| Compound | Symmetry | System | measured | Method | Remark | Result |
|---|---|---|---|---|---|---|
| TiMoS₂Se₂ | #6 | - | - | DFT-r2SCAN | - | electronic density of states near the Fermi level (within about 0.4 eV) 0.235 states/eV per atom |
| Ge₇S₂Se₂Te₃ | #8 | Ge-site Ga (Ga_Ge) (site 6 of 7), 1-in-28 replacement | - | DFT-HSE06 | - | theoretical largest E_g near the Fermi energy 0.266 eV; theoretical energy separation between the highest filled and lowest empty states 0.000 eV |
| AlB2-type hafnium diboride | #191 | B-site F (F_B), 1-in-16 replacement | - | DFT-PBEsol | - | substitution energy 3.39 eV |
| CrAlSe₃ | #36 | 2D slab, layer count 2 | - | MVS | - | E_vac − E_VBM 6.38 eV |
| Mg5Rh4In | P4/mmm | (110) surface, 8.8 Å film | - | DFT-r2SCAN | - | surface energy per unit area 1.45 J/m^2 |
| Cs₂SrZn₂S₄ | #12 | - | - | r2SCAN+D3(BJ)-ATM | - | average electron effective mass 0.31 mₑ |
| CaMnFeSi₂ | #119 | Fe-site Cr (Cr_Fe), 1-in-5 replacement | - | DFT-PBEsol | - | electronic density of states near the Fermi level (within about 0.4 eV) 0.665 states/eV per atom; spin polarization near the Fermi level -21.39 %; net spin magnetisation per cell 15.66 Bohr magnetons; largest atomic spin magnetic moment 1.978 Bohr magnetons |
| Ti₂PdS₆ | #2 | 2D slab, 1 monolayer | - | HSE06+D3 | - | mean nearest-neighbor separation 2.280 angstrom; thickness t measured between outermost atomic centres 3.461 angstrom; cell length a 3.226 angstrom; b lattice parameter 9.615 angstrom |
| NaLiRa2Ag2As4 | C222 | - | - | DFT-HSE06 | - | E_form -0.68 eV/atom |
| Pt₃Cu₄Al | #160 | - | - | PET-OMAD-S (machine-learned potential) | - | frequency of the lowest Γ-point optical mode (negative values denote imaginary frequencies) 31.72 cm^-1 |
| Rb₆In₅GeAs₆ | #1 | two widely spaced dopants | - | DFT-r2SCAN | doubtful | pair association energy (negative favors association) -0.010 eV |
| CuCd₂GaTe₃S | #8 | - | - | PET-OMat-S (machine-learned potential) | - | transverse elastic wave velocity in the polycrystal 1.830 km/s; Debye temperature from elastic constants 197.6 K |
| In2Ga2As3Sb | Cm | (010) surface, 4.2 Å film | - | SevenNet-l3i5 (machine-learned potential) | - | surface energy per unit area 0.33 J/m^2 |
| NbPt₃ | #139 | - | - | DFT-r2SCAN | - | electronic density of states near the Fermi level (within about 0.4 eV) 0.511 states/eV per atom |
| ordered Sc₀.₂In₀.₆Al₀.₂N | #44 | - | - | MACE-MPA-0 (machine-learned potential) | - | bulk modulus B_0 129 GPa |
| MgY2HfO6 | P21/c | (010) surface, 5.7 Å film | - | DFT-HSE06 | - | surface energy per unit area 1.38 J/m^2 |
| HfNb₄N₅ | #87 | (100) face, t_film = 3.5 Å | - | DFT-PBEsol | - | WF 3.44 eV |
| Ta₃WN₄ | #5 | - | - | DFT-HSE06 | - | atomic volume 10.5 Å^3/atom |
| ordered W₀.₇₅Mo₀.₂₅Se₀.₅Te₁.₅ | #187 | neutral Se-on-Te antisite (Se_Te) (site 1 of 3), vs. pure elements, 36 atoms/cell | - | PET-OMAD-S (machine-learned potential) | doubtful: it includes the strain energy of another functional's geometry | energy of formation -0.72 eV |
| clinoenstatite-type magnesium metagermanate | - | Ge-site Sn (Sn_Ge), 1-in-8 replacement | undoped MgGeO3 (Pbca): optical gap = 5.68 eV (polycrystal, 295 K, diffuse reflectance) | RS-DDH | - | theoretical largest E_g near the Fermi energy 5.626 eV; theoretical energy separation between the highest filled and lowest empty states 5.626 eV |
| SrPt₂InSb | #11 | - | - | r2SCAN+SOC | - | atomic volume 23.1 Å^3/atom |
| ordered Ga₀.₅Al₀.₅P₀.₅Sb₀.₅ | #8 | - | - | DFT-PBEsol | - | bulk modulus B_0 66 GPa |
| ZrFe₂Al | #71 | - | - | HSEsol | doubtful: the cells may be in different spin or electronic states, so their differences needn't come from the stated change | magnetic moment per atom 1.30 μB/atom |
| sulvanite-type Cu3VTe4 | P-43m | - | - | DD-r2SCANH | - | theoretical largest E_g near the Fermi energy 1.216 eV; theoretical energy separation between the highest filled and lowest empty states 1.216 eV |